Calculated properties

DD-PBE0 predicts that Ga substituting for Hg in Mg2CdHgTe4 (P3m1) (1 in 4) (remark: doubtful) has a calculated largest energy gap near the Fermi level of 0.652 eV, a net spin magnetization integrated over the cell of 0.500 μ_B and a largest single-site spin moment (m<sub>max</sub>) of 0.113 μ_B. HISS predicts that a Sb dopant on an In site in chalcopyrite InCuTe<sub>2</sub> (1 of 8 replaced) has a calculated largest energy gap near the Fermi level of 0.689 eV and a calculated occupied-unoccupied gap of 0.689 eV. In the lab, undoped InCuTe2 (I-42d) shows a band gap of 0.95 eV.